MACE-MPA-0 (machine-learned potential) run on Nb3W5 (Im-3m) finished: volume per atom = 16.8 Å³ per atom
MS2 run on BaHfN₂ (P4/nmm) finished: volume per atom = 17.8 Å³ per atom
r2SCAN run on Si₃Ru₂C₂N₃ (R3m), P = 16 GPa finished: volume per atom = 8.5 Å³ per atom
PBEsol run on half-Heusler YNiBi (F-43m), -2% biaxial strain in the (001) plane finished: volume per atom = 21.1 Å³ per atom
HSE06+D3 run on beta-GaS, -1.5% strain applied along the [112̄0] axis finished: volume per atom = 21.8 Å³ per atom [lab value: unstrained GaS (P63/mmc): volume 21.57 Å³/atom (diffraction)]
PET-OMAD-S+D3(BJ) (machine-learned potential) run on ordered In₀.₅Al₀.₅P₀.₅As₀.₅ (P3m1), +3% strain applied along the [11̄00] axis finished: volume per atom = 23.6 Å³ per atom
SOGGA run on L12 VCo₃, +1% isotropic strain within the (111) plane finished: volume per atom = 10.5 Å³ per atom [lab value: unstrained VCo3 (P6/mmm): volume 11.21 Å³/atom (diffraction)]
MEAM (force field) run on Mn₂Fe₅Co₃ (P2/m) finished: volume per atom = 11.7 Å³ per atom